DFT results

With LDA, we obtain for a neutral Pt vacancy (11-fold site) in Pt4Sn (C2/c) (30-atom cell, Pt-rich) (remark: doubtful: it includes the strain energy of another functional's geometry) a formation energy E_f of 1.45 eV.
Calculations on the (110) Zr5Fe4Co surface (P4/mmm, no. 123) (6.6 Å thick layer) with r²SCAN yield a maximum local spin moment of 2.567 μB.
With HSE, we obtain for the (311) Pd3In surface (Pm-3m, no. 221) (6.0 Å thick layer) (remark: doubtful: it includes the strain energy of another functional's geometry) a surface energy σ of 1.35 J m⁻².
With GGA-PBEsol, we obtain for WTiSiGe3 (C2) a Debye characteristic temperature from elastic data of 442.6 K.
With r²SCAN, we obtain for the (110) Ti4NbRu5 surface (P4/mmm, no. 123) (4.3 Å thick layer) a surface energy σ of 2.48 J m⁻².
With GGA-PBEsol, we obtain for the (11-20) CoCu2Al surface (R3m, no. 160) (5.2 Å thick layer) a WF of 4.33 eV.
With r²SCAN, we obtain for Ge_Nb in orthorhombic perovskite KNbO3 (1/8 substitution) an energy of substitution of 7.08 eV.
Calculations on LiSn15Se16 (Im-3m) with LDA yield a calculated energy gap between occupied and unoccupied states of 0.000 eV.
With N12, we obtain for ordered Bi3Te3.5S0.5 (Cm, no. 8) a density of states N(E) averaged over approximately EF ± 0.4 eV of 0.431 states/eV per atom.
With PET-MAD-S 1.6 (machine-learned potential), we obtain for B5P2AsBiSb (P1, no. 1) a bulk modulus K of 128 GPa.
Calculations on Mg5Au3 (P63/mcm) with HSE (remark: doubtful) yield a density of states N(E) averaged over approximately EF ± 0.4 eV of 0.288 states/eV per atom.
With SOGGA, we obtain for C_Si (site 5 of 7) in ordered Sn0.25Ge0.3125Si0.4375 (P3m1, no. 156) (1/21 substitution) (remark: doubtful: it includes the strain energy of another functional's geometry) an energy of substitution of 2.59 eV.
Calculations on Au substituting for Pt in BaPt2Zn4 (P42/mnm) (1 in 8) with OFR2 (remark: doubtful: it includes the strain energy of another functional's geometry) yield an energy of substitution of 0.59 eV.
With r²SCAN+D3(BJ), we obtain for a sheet of Fe2NiTe2 (Ibam) (1 layer) an average nearest-neighbor distance of 2.483 angstrom, a z_max − z_min of the atomic positions of 3.811 angstrom, a unit-cell edge length a of 4.694 angstrom and a b-axis length of 6.121 angstrom.
With PET-MAD-S 1.6 (machine-learned potential), we obtain for TiNb5Ge2 (Amm2, no. 38) an arithmetic mean of the Voigt and Reuss shear moduli of 29.21 GPa, a Hill-averaged Young's modulus of 82.42 GPa, a max. Γ phonon freq. (computed cell) of 251.3 cm-1, an energy of mixing ΔE_mix (reference states: Ti3Ge and Nb3Ge, both in space group Cmcm) of 18.43 meV/atom, a VRH Poisson's ratio of 0.411 and a longitudinal wave velocity of the polycrystalline aggregate of 4.895 km s⁻¹.
Calculations on WSe3O12 (C2, no. 5) with GGA-PBEsol yield a calculated energy band gap of 0.00 eV.
With optPBE-vdW, we obtain for Al_In (site 1 of 2) in Cu2HgIn2S5 (P1, no. 1) (1/8 substitution) (remark: doubtful: it includes the strain energy of another functional's geometry) an energy of substitution of -1.35 eV.
Calculations on the (100) YbCeSe3 surface (Cmcm, no. 63) (4.0 Å thick layer) with HSE yield a calculated energy band gap of 0.69 eV.
Calculations on tetrataenite (NiFe) with r²SCAN+rVV10 yield a magnetization M of 1.76 μ_B/atom. In the lab, NiFe (alloy, Fm-3m) shows a saturation moment per atom of 1.64 μB (magnetic induction).
Calculations on the (001) La2Rh2Zn surface (C2/c, no. 15) (7.7 Å thick layer) with r²SCAN+D3(BJ) yield a WF of 3.43 eV.
Calculations on Mg substituting for Cr in rock-salt CrN (Fm-3m) (1 in 16) with HSE (remark: not the ground state; doubtful) yield a net μ_spin per cell of 44 μB.
Calculations on Mn10Ge3Si3 (P-62m) with HISS yield a density of states N(E) averaged over approximately EF ± 0.4 eV of 0.315 states/eV per atom, a DOS spin polarization near EF of -39.19 % and a maximum local spin moment of 3.866 μB.
With r²SCAN, we obtain for the (11-20) surface of NiPtO3 (R-3) (10.3 Å film) (remark: not the ground state) a surface energy σ of 1.87 J m⁻².
With HSE, we obtain for the (110) ordered In0.5Al0.5P surface (I-42d, no. 122) (4.0 Å thick layer) an average nearest-neighbor distance of 2.343 angstrom, a film thickness (nucleus to nucleus) of 2.629 angstrom and a smallest interatomic separation of 2.287 angstrom.
Calculations on SrAu5Ga (I-4m2, no. 119) with HSE yield a calculated energy band gap of 0.00 eV.
With HSE, we obtain for K2TlPO4 (I-42m, no. 121) a calculated energy band gap of 4.76 eV.
With GGA-PBEsol, we obtain for Ti4Ta3VN4 (I4mm) (remark: doubtful: the cell and its end members may not have kept one structure) an energy of mixing ΔE_mix (reference states: TiVN and TiTaN, both in space group P4/nmm) of 49.20 meV/atom.
Calculations on a (110) surface slab of Cs2CrF6 (t ≈ 13 Å, outermost F atoms replaced with Br) with HSE (remark: doubtful) yield a WF of 6.75 eV.
Calculations on the (110) surface of NiAg8 (I4/mmm) (12.0 Å film) with HSE yield a WF of 4.17 eV.
Calculations on Li_i (q = 0) in H2MnAsO5 (C2/c, no. 15) (36-atom simulation cell) with r²SCAN (remark: not the ground state) yield a calculated widest gap in the density of states around EF of 0.934 eV and a calculated energy gap between occupied and unoccupied states of 0.000 eV.
Calculations on the (110) W3Cr2 surface (P4/mmm, no. 123) (8.6 Å thick layer) with HSE yield a WF of 4.94 eV.
Calculations on Pt3Cu2 (R-3m) with MEAM (force field) yield a minimum optical phonon frequency ω_min at the Γ point (imaginary modes negative) of 42.06 cm-1.